Crystal & Symmetry & System & observed & Theory & Remark & Result \\
\hline
TiNbAlC & P-3m1 & Zr substituting for Nb, 25% Zr & - & GGA-PBEsol & - & near-Fermi-level density of states (DOS, window half-width ≈ 0.4 eV) 0.351 states/eV per atom \\
Ni8GeSi7 & Pm & - & - & GGA-PBE & - & near-Fermi-level density of states (DOS, window half-width ≈ 0.4 eV) 0.291 states/eV per atom \\
monoclinic Zn$_{2}$Al$_{5}$ & C2/m, #12 & neutral interstitial Zn (Zn$_\text{i}$), 35 atoms per supercell & - & DFT-LDA & - & near-Fermi-level density of states (DOS, window half-width ≈ 0.4 eV) 0.361 states/eV per atom \\
trigonal HfZrCN & P3m1, #156 & neutral vacancy on the N sublattice (V$_\text{N}$), 36 atoms per supercell & - & DFT-LDA & - & near-Fermi-level density of states (DOS, window half-width ≈ 0.4 eV) 0.303 states/eV per atom \\
In & Im-3m & As substituting for In, 1 in 32 & - & GGA-PBE & - & near-Fermi-level density of states (DOS, window half-width ≈ 0.4 eV) 0.527 states/eV per atom \\
1T-titanium disulfide & - & Ti-site Ta (Ta$_\text{Ti}$), 1 out of 9 & - & PBE+D3(BJ) & doubtful & near-Fermi-level density of states (DOS, window half-width ≈ 0.4 eV) 0.265 states/eV per atom \\
tetragonal Fe$_{2}$Co$_{3}$Cu$_{3}$ & P4mm, #99 & neutral vacancy on the Fe sublattice (V$_\text{Fe}$) (next to 4 Co and 8 Cu), 32 atoms per supercell & - & GGA-PBEsol & - & near-Fermi-level density of states (DOS, window half-width ≈ 0.4 eV) 0.909 states/eV per atom; spin polarization near the Fermi level -51.16 %; M$_{tot}$ per cell 36.57 μ_B; largest local spin magnetic moment μ$_{spin}$ 2.659 μ_B \\
rhombohedral Pd$_{4}$Sb$_{4}$Te$_{3}$Se & R3, #146 & - & - & GGA-PBEsol & - & near-Fermi-level density of states (DOS, window half-width ≈ 0.4 eV) 0.428 states/eV per atom; ΔH$_{mix}$ relative to PdSbSe (P213) and PdSbTe (P213) 9.545 meV per atom \\
rhombohedral Sn$_{4}$As$_{3}$ & R$\bar{3}$m, #166 & As-site P (P$_\text{As}$) (site 2 of 2), 8.33% P doping & - & GGA-PBEsol & - & near-Fermi-level density of states (DOS, window half-width ≈ 0.4 eV) 0.351 states/eV per atom \\
Zr3TaC4 & R-3m & neutral Zr-on-Ta antisite, 32-atom cell & - & SCAN & - & near-Fermi-level density of states (DOS, window half-width ≈ 0.4 eV) 0.184 states/eV per atom \\
rhombohedral CdNiO$_{2}$ & R$\bar{3}$m, #166 & - & - & GGA-PBEsol & doubtful & near-Fermi-level density of states (DOS, window half-width ≈ 0.4 eV) 0.186 states/eV per atom; spin polarization near the Fermi level -14.78 % \\
orthorhombic Ta$_{3}$Ge$_{4}$Si$_{2}$ & C222, #21 & - & - & GGA-PBEsol & - & near-Fermi-level density of states (DOS, window half-width ≈ 0.4 eV) 0.318 states/eV per atom \\
Nb2WMoS8 & Pmm2 & Ta substituting for Mo, 1 in 4 & - & GFN1-xTB (tight binding) & - & near-Fermi-level density of states (DOS, window half-width ≈ 0.4 eV) 0.588 states/eV per atom \\
hexagonal MoTaS$_{4}$ & P$\bar{6}$m2, #187 & neutral interstitial Ta (Ta$_\text{i}$), 24 atoms per supercell & - & GGA-PBEsol & doubtful: the average over energy may be far from the value at the Fermi level itself, and can even change the other way & near-Fermi-level density of states (DOS, window half-width ≈ 0.4 eV) 0.276 states/eV per atom \\
orthorhombic TaW$_{2}$MoSe$_{8}$ & Pmm2, #25 & - & - & optB88-vdW & - & near-Fermi-level density of states (DOS, window half-width ≈ 0.4 eV) 0.334 states/eV per atom \\
Hf5Zr2N7 & C2/m & - & - & r²SCAN & - & near-Fermi-level density of states (DOS, window half-width ≈ 0.4 eV) 0.289 states/eV per atom \\
rhombohedral InAlAsSb & R3m, #160 & As-site S (S$_\text{As}$), 1 out of 7 & - & GGA-PBEsol & doubtful & near-Fermi-level density of states (DOS, window half-width ≈ 0.4 eV) 0.140 states/eV per atom \\
tetragonal ZrVCoSi$_{2}$ & I$\bar{4}$m2, #119 & Si-site Ge (Ge$_\text{Si}$), 25% Ge doping & - & r²SCAN & - & near-Fermi-level density of states (DOS, window half-width ≈ 0.4 eV) 0.540 states/eV per atom; spin polarization near the Fermi level 33.73 %; M$_{tot}$ per cell 4.967 μ_B; largest local spin magnetic moment μ$_{spin}$ 1.227 μ_B \\
tistarite (titanium(III) oxide) & - & - & - & GGA-PBE & - & near-Fermi-level density of states (DOS, window half-width ≈ 0.4 eV) 0.497 states/eV per atom \\
AlFeCo2 & P4/mmm & - & CoFe0.5Al0.5 (Pm-3m): ordered moment 2.68 μB (film, 10 nm, for Fe, 300 K, XMCD sum rules) & r²SCAN & - & near-Fermi-level density of states (DOS, window half-width ≈ 0.4 eV) 0.293 states/eV per atom; spin polarization near the Fermi level 24.62 %; largest local spin magnetic moment μ$_{spin}$ 2.922 μ_B \\
Ti2VPt & Fm-3m & neutral Pt vacancy, 32-atom cell & - & GGA-PBE & - & near-Fermi-level density of states (DOS, window half-width ≈ 0.4 eV) 0.994 states/eV per atom; spin polarization near the Fermi level -40.88 %; M$_{tot}$ per cell 9.982 μ_B; largest local spin magnetic moment μ$_{spin}$ 1.602 μ_B \\
TiSn$_{2}$Se$_{6}$ & - & Se-site As (As$_\text{Se}$) (next to 3 Sn) in a sheet, 1 out of 18 & - & GGA-PBE & - & near-Fermi-level density of states (DOS, window half-width ≈ 0.4 eV) 0.312 states/eV per atom \\
CoPtSi4 & R-3m & neutral Pt interstitial, 24-atom cell & - & GGA-PBEsol & - & near-Fermi-level density of states (DOS, window half-width ≈ 0.4 eV) 0.224 states/eV per atom \\
NbMoSi3C5 & Cm & - & - & GGA-PBEsol & - & near-Fermi-level density of states (DOS, window half-width ≈ 0.4 eV) 0.517 states/eV per atom; ΔH$_{mix}$ relative to Nb$_{2}$Si$_{3}$C$_{5}$ (Imm2) and Mo$_{2}$Si$_{3}$C$_{5}$ (Imm2) 4.958 meV per atom \\
tetragonal HgZn$_{4}$As$_{3}$ & P4/mmm, #123 & neutral As on the Hg site (As$_\text{Hg}$), 32 atoms per supercell & - & r2SCAN+rVV10 & - & near-Fermi-level density of states (DOS, window half-width ≈ 0.4 eV) 0.199 states/eV per atom \\
orthorhombic TaMo & Cmmm, #65 & Mo-site Mn (Mn$_\text{Mo}$), 25% Mn doping & - & DFT-LDA & - & near-Fermi-level density of states (DOS, window half-width ≈ 0.4 eV) 0.717 states/eV per atom \\
tetragonal Zr$_{3}$CN$_{2}$ & I4/mmm, #139 & N-site Cl (Cl$_\text{N}$), 1 out of 10 & - & GGA-PBEsol & - & near-Fermi-level density of states (DOS, window half-width ≈ 0.4 eV) 0.272 states/eV per atom \\
rhombohedral Sn$_{2}$GeSi$_{5}$ & R3m, #160 & - & - & LAK & - & near-Fermi-level density of states (DOS, window half-width ≈ 0.4 eV) 0.018 states/eV per atom \\
cubic NiCu$_{3}$ & Fm$\bar{3}$m, #225 & Ni-site Fe (Fe$_\text{Ni}$), 1 out of 8 & - & GGA-PBE & - & near-Fermi-level density of states (DOS, window half-width ≈ 0.4 eV) 0.574 states/eV per atom; spin polarization near the Fermi level -11.24 %; M$_{tot}$ per cell 2.283 μ_B; largest local spin magnetic moment μ$_{spin}$ 2.726 μ_B \\
monoclinic HfVS$_{4}$ & P2/m, #10 & - & - & r²SCAN & - & near-Fermi-level density of states (DOS, window half-width ≈ 0.4 eV) 0.390 states/eV per atom; spin polarization near the Fermi level 84.87 %; largest local spin magnetic moment μ$_{spin}$ 1.234 μ_B \\
HfZr2MoB8 & Pmmm & neutral B vacancy (site 1 of 2), 24-atom cell & - & TPSS & - & near-Fermi-level density of states (DOS, window half-width ≈ 0.4 eV) 0.187 states/eV per atom \\
monoclinic Co$_{4}$NiSi$_{10}$ & C2/m, #12 & Si-site Ge (Ge$_\text{Si}$) (site 4 of 5), 1 out of 30 & - & r²SCAN & - & near-Fermi-level density of states (DOS, window half-width ≈ 0.4 eV) 0.257 states/eV per atom \\